Computed values

ZrMoN2 in P3m1 by AM05 -> E_f -1.12 eV per atom
W2MoS6, freestanding sheet, uniaxially strained by +4.8% along a shortest lattice vector, transverse dimensions unchanged by GGA-PBEsol -> conduction band minimum below the vacuum level 4.38 eV
MoVS4 in P-6m2, -2.4% biaxial strain in the (0001) plane by HSEsol -> magnetization M 0.17 μ_B/atom
ZrSnTe4 in P-4m2 by PET-MAD-S 1.6 (machine-learned potential) -> V/N 32.1 Å³/atom
ordered CsCl0.25Br0.75 in Cmmm, -1.5% (001) biaxial strain by HSE06@PBE -> calculated E_gap 5.55 eV
NbTi3Si2Ge2 in Pmmm, external pressure of 5 GPa by PET-OMat-S (machine-learned potential) -> V/N 15.2 Å³/atom
Ta4WZrC6 in P3m1 by PET-OMAD-S (machine-learned potential) -> E_f -0.61 eV per atom
Hf4CN3 in Cmmm, -0.75% [010] uniaxial strain by GGA-PBEsol -> maximum first-shell bond length around nitrogen 2.278 Å, mean ε_trans 0.114 %
AuCu3-type ScIn3 in Pm-3m by r²SCAN -> V/N 22.7 Å³/atom; vs measured: volume 22.18 Å³/atom (diffraction)
fluorite calcium fluoride by PBE+D2 -> calculated minimum direct band gap 7.666 eV; vs measured: smallest direct gap 12.1 eV (far-UV reflectance)
WC-type NbN in P-6m2, +1% biaxial strain in the (0001) plane by GGA-PBE -> out-of-plane strain ε_⊥ for the (0001) orientation -0.334 %
Ag2TaNbO6 in R3, +2% biaxial strain in the (0001) plane, other dimensions held by GGA-PBE -> total energy per atom referenced to zero strain 8.224 meV/atom, mean biaxial stress (tension positive) 5.294 GPa
CoNiAl2 in P4/mmm, -3.6% equibiaxial strain in (110), other strain components zero by GGA-PBE -> magnetization M 0.06 μ_B/atom
sodium niobium oxide in Amm2 by GW (G0W0 from PBE) -> calculated minimum direct band gap 4.371 eV; vs measured: NaNbO3 (Pbcm): smallest direct gap 4.45 eV (295 K, spectroscopic ellipsometry)
wurtzite cuprous chloride in P6_3mc, +2% [1-100] uniaxial strain by PBE+D3(BJ) -> total energy per atom referenced to zero strain 0.337 meV/atom, uniaxial stress σ (positive in tension) 0.307 GPa
ordered Si0.5Ge2.5N4 in Pm by GGA-PBE -> V/N 12.5 Å³/atom
rock-salt CdTe in Fm-3m, -2.25% uniaxial strain along [110] by PET-OMat-S (machine-learned potential) -> total energy per atom referenced to zero strain 2.192 meV/atom, uniaxial stress σ (positive in tension) -1.062 GPa
SnCdSe2 in P4/mmm, -1.2% [001] uniaxial strain by GGA-PBE -> V/N 25.4 Å³/atom
Si2GeO6 in C222 by vdW-DF2 (remark: doubtful) -> reciprocal of the direction-averaged inverse hole effective mass 3.040 m_e
CrVS4 in P2/m, -1.5% biaxial strain in the (001) plane by PBE+D3(BJ) -> a 5.364 Å, lattice parameter b 3.100 Å, cell length c 5.701 Å, density 4.049 g cm⁻³, mean nearest-neighbor separation 2.308 Å, d_min(V–first shell) 2.314 Å
cadmoselite (cadmium selenide), -1.2% (0001) biaxial strain by PBE+D3(BJ) -> calculated minimum direct band gap 0.611 eV; vs measured: unstrained CdSe (α, P63mc): band gap 1.74 eV (298 K)
WTiAl10 in P312, -3% [0001] uniaxial strain by GGA-PBE (remark: doubtful) -> DOS within ~0.4 eV of E_F 0.466 states/eV per atom
table salt by SCAN -> calculated E_gap 6.07 eV; vs measured: band gap 9.0 eV
cubic rubidium lead triiodide in Pm-3m by DFT-LDA (remark: without LO-TO splitting) -> top zone-centre optical mode 104 cm^-1
GeSi9 in Imm2 by GGA-PBEsol -> reciprocal of the direction-averaged inverse hole effective mass 0.208 m_e
ZrPdNi2Si4 in Pm by r²SCAN -> DOS within ~0.4 eV of E_F 0.396 states/eV per atom
PdNiSi2 in P2_1/m, +1% equibiaxial strain in (001), other strain components zero by WC -> DOS within ~0.2 eV of E_F 0.323 states/eV per atom
Ca2VN3 in C2/c by GGA-PBEsol -> static dielectric constant 17.3
SnPbGe2Se4 in Pm, +1.5% (001) biaxial strain by rVV10 -> reciprocal of the direction-averaged inverse hole effective mass 0.412 m_e, total energy per atom referenced to zero strain 2.802 meV/atom, mean biaxial stress (tension positive) 1.089 GPa
orthorhombic bismuth trisulfide, +1.2% (001) biaxial strain by r2SCAN+D3(BJ) -> a 11.49 Å, lattice parameter b 4.029 Å, cell length c 10.98 Å, density 6.716 g cm⁻³, mean nearest-neighbor separation 2.655 Å, d_min(S–first shell) 2.604 Å; vs measured: Bi2S3 (Pnma): a = 11.354, b = 3.991, c = 11.188 Å (diffraction, on the paper's own axes); unstrained Bi2S3 (bismuthinite, stibnite type, Pnma): density 6.8081 g/cm³ (299 K, X-ray diffraction)
TiSiO4 in Cmmm, -2.25% uniaxial strain along [100], other dimensions held by r2SCAN0 -> calculated E_gap 3.77 eV
ordered HgS0.5Se0.5 in P3m1, -1% [0001] uniaxial strain by r²SCAN -> total energy per atom referenced to zero strain 0.543 meV/atom, uniaxial stress σ (positive in tension) -0.598 GPa